Within rev-vdW-DF2, a sheet of CoCrS2Br2 [Pmm2] (2L) is found to have a net moment of 0.50 μB/atom.
Experimentally, SiO2 (amorphous) has an ionisation energy of 9.4 eV. Within r2SCAN, the (100) surface of SiO2 [P21] (4.3 Å film) is found to have an ionization energy of 8.77 eV.
A silicon-for-gallium substitution in ordered Al1.5Ga0.5O3 [R3] (1 out of 4) was studied in MACE-MPA-0 (machine-learned potential), where its substitution energy equals -0.77 eV.
Within PET-OMat-S (machine-learned potential), Al5GaN4AsP [P3] is found to have a shear modulus (Hill average) of 72.38 GPa, a Young's modulus (Hill average) of 181.9 GPa, a highest zone-centre vibration of the computed cell of 715.1 cm⁻¹, an energy of mixing from Al5GaN4As2 and Al5GaN4P2 in the P31m structure of -0.360 meV/atom, a Poisson's ratio (Hill average) of 0.257 and a Vickers hardness (empirical estimate) of 10.93 GPa.
Sc6In2CN [Fm-3m] was studied in PBE, where its energy of formation equals -0.92 eV/atom.
Experimentally, Ba (Im-3m) has a bulk modulus of 9.61 GPa (298 K). bcc barium was studied in r2SCAN, where its bulk modulus equals 9 GPa.
Within PBEsol, the (010) surface of TiCoSi4 [Amm2] (film 6.9 angstroms in thickness) is found to have a surface energy of 1.46 J/m2.
As measured, SrZrO3 (Pnma) has a volume of 13.79 Å³/atom (diffraction). Within r2SCAN, tetragonal strontium zirconate [I4/mcm] is found to have a volume of 14.0 Å³/atom.
InAl4GaN6 [Cm] was studied in r²SCAN+D3(BJ) (remark: doubtful: it includes the strain energy of another functional's geometry), where its energy of mixing from InGa5N6 and InAl5N6 in the Cm structure equals -5.797 meV/atom.
Within r²SCAN+rVV10, tantalum disulfide (TaS2) [R-3m] is found to have a density of states within about 0.2 eV of the Fermi level of 0.509 states/eV per atom.
A (110) film of BeNi (about 11 Å thick, with Zn for the outermost Be) was studied in PBEsol, where its mean distance to the nearest neighbour equals 2.231 Å, its height between the outermost atoms equals 10.44 Å and its distance from a replaced site to the nearest atom of the rest of the film equals 2.369 Å.
Within LDA, a neutral tungsten monovacancy (14-fold site) in NbW2Mo2 [I4mm] (25-atom cell, chemical potentials of the pure elements) (remark: doubtful: it includes the strain energy of another functional's geometry) is found to have a defect formation energy of 3.88 eV.